Simulation summary

Crystal & Symmetry & Case & Functional & Remark & Result & experimental value \\
\hline
HfS$_{6}$SnZr & P3m1, No. 156 & - & PBE+D3(BJ) & - & formation energy -1.30 eV per atom & - \\
AgAuCuIn & P3m1, No. 156 & - & AM05 & - & density of states within about 0.2 eV of the Fermi level 0.224 states/eV per atom & - \\
Al$_{5}$InN$_{6}$ & Cm, No. 8 & - & PBE & - & electron effective mass 0.27 electron masses & - \\
Bi$_{2}$Ge$_{3}$Se$_{3}$Te$_{3}$ & C2/m, No. 12 & - & SevenNet-0 (machine-learned potential) & - & volume 29.7 Å³ per atom & - \\
Al$_{2}$Ga$_{2}$O$_{8}$Sn & C2/m, No. 12 & +3% axial strain in the [001] direction & PBE & - & lattice constant a 12.02 Å; lattice constant b 3.050 Å; lattice constant c 9.896 Å; density 4.906 g/cm³; mean distance to the nearest neighbour 1.898 Å; shortest distance from Sn to its first shell of neighbours 2.062 Å & - \\
Hf$_{2}$NbO$_{8}$Zr & Pmm2, No. 25 & +1% axial strain in the [100] direction & r²SCAN & doubtful & density of states within about 0.4 eV of the Fermi level 0.255 states/eV per atom & - \\
Ag$_{3}$Co$_{3}$Sb$_{2}$ & P4mm, No. 99 & - & PBE & - & magnetic moment 0.47 μB per atom & - \\
CrPb & P6$_{3}$/mmc, No. 194 & lattice parameters set to CrSb values & r²SCAN & - & magnetic moment 1.64 μB per atom & - \\
GeSi & Cm, No. 8 & +1.6% biaxial strain parallel to (001), zero out-of-plane strain & Tersoff (force field) & - & energy relative to the unstrained cell 7.173 meV/atom; mean in-plane stress, positive in tension 3.260 GPa & - \\
VReS4 & P-6m2, hexagonal & with the lattice vectors of MoReS4 & rev-vdW-DF2 & - & density of states within about 0.2 eV of the Fermi level 0.907 states/eV per atom; spin polarisation near the Fermi level 4.36 %; largest spin moment on one atom 0.321 μB & - \\
AlGa$_{7}$P$_{8}$ & P3m1, No. 156 & - & HSE06@PBE & - & calculated smallest direct gap 2.232 eV & - \\
simple cubic Ge & - & - & PET-MAD-S 1.6 (machine-learned potential) & - & volume 19.1 Å³ per atom & Ge (Fd-3m): volume = 22.63 Å³/atom (298 K, diffraction) \\
rock-salt LaTe & Fm-3m, No. 225 & - & r²SCAN & - & volume 34.2 Å³ per atom & volume = 33.22 Å³/atom (diffraction) \\
SnTe$_{4}$Zr & P-3m1, No. 164 & under biaxial strain of +1% in the (0001) plane & LDA & - & calculated band gap 0.00 eV & - \\
SrCaTiZrO6 & F-43m & - & HSE06 & - & calculated band gap 3.96 eV & - \\
Cu$_{2}$S$_{3}$Sn & Cm, No. 8 & Cm configuration & PBEsol & - & volume 19.6 Å³ per atom & Cu2S3Sn (Cc): volume = 20.11 Å³/atom (diffraction) \\
BiTe & R-3m, No. 166 & under biaxial strain of +0.75% in the (0001) plane & GFN1-xTB (tight binding) & doubtful: it relaxed to a cell whose proportions differ from the given one's by over 8% & energy relative to the unstrained cell 0.964 meV/atom; mean in-plane stress, positive in tension 0.403 GPa & - \\
HgMgTe$_{4}$Zn$_{2}$ & P-4m2, No. 115 & - & MACE-MPA-0 (machine-learned potential) & - & lowest optical phonon at the zone centre (negative if imaginary) 30.45 cm⁻¹ & - \\
Cd$_{2}$SeTe & P-4m2, No. 115 & under biaxial strain of -1.2% in the (110) plane & PBEsol & - & hole mass (harmonic mean over directions) 0.121 m_e; energy relative to the unstrained cell 1.394 meV/atom; mean in-plane stress, positive in tension -0.519 GPa & - \\
IrV2NbO8 & C2/m & - & PBE & - & calculated band gap 0.00 eV & - \\
B19 AuCd & Pmma, No. 51 & - & PW91 & - & calculated band gap 0.00 eV & - \\
Mg$_{3}$O$_{7}$Zn$_{4}$ & Imm2, No. 44 & - & MACE-MPA-0+D3(BJ) (machine-learned potential) & - & volume 12.0 Å³ per atom & - \\
FeMnCdPb & P4mm & at 1.5 GPa & WC & - & density of states within about 0.2 eV of the Fermi level 0.870 states/eV per atom; mean Fermi velocity 2.690 10⁵ m/s; spin polarisation near the Fermi level -59.90 %; largest spin moment on one atom 3.515 μB & - \\
Al$_{4}$BaHf & F-43m, No. 216 & - & MACE-MPA-0 (machine-learned potential) & - & longitudinal speed of sound in a polycrystal 4.678 km/s; transverse speed of sound in a polycrystal 2.537 km/s; elastic Debye temperature 306.8 K & - \\
O$_{6}$PbSrTi$_{2}$ & Pmm2, No. 25 & - & MACE-MPA-0 (machine-learned potential) & - & shear modulus (Hill average) 37.24 GPa; Young's modulus (Hill average) 91.53 GPa; Poisson's ratio (Hill average) 0.229; longitudinal speed of sound in a polycrystal 4.293 km/s; transverse speed of sound in a polycrystal 2.546 km/s; elastic Debye temperature 347.8 K & - \\
CuSbSr & F-43m, No. 216 & - & PET-OMat-S (machine-learned potential) & without LO-TO splitting & highest zone-center phonon 149 cm⁻¹ & - \\
YCl & - & sheet, -1.2% biaxial strain in its plane & PBE & - & work function 4.91 eV & - \\
Lu & P6$_{3}$/mmc, No. 194 & - & PET-OMAD-S (machine-learned potential) & - & lowest optical phonon at the zone centre (negative if imaginary) 65.84 cm⁻¹ & - \\
Se$_{2}$SnTe$_{2}$Zr & - & two-dimensional structure, -3% in-plane biaxial strain & PBEsol & - & density of states within about 0.2 eV of the Fermi level 0.259 states/eV per atom; energy relative to the unstrained cell 17.36 meV/atom; mean in-plane stress, positive in tension -2.167 N/m & - \\
C$_{3}$MoSi$_{2}$ & P3m1, No. 156 & under biaxial strain of +1% in the (0001) plane & WC & - & density of states within about 0.4 eV of the Fermi level 0.346 states/eV per atom; energy relative to the unstrained cell 3.254 meV/atom; mean in-plane stress, positive in tension 4.609 GPa & - \\
AlIn$_{3}$N$_{4}$ & Pmm2, No. 25 & - & GFN1-xTB (tight binding) & - & volume 16.0 Å³ per atom & - \\
MgY & P-6m2, No. 187 & - & PET-OMat-S (machine-learned potential) & - & bulk modulus 36 GPa & MgY (Pm-3m): bulk modulus = 42 GPa (Voigt average from measured stiffnesses) \\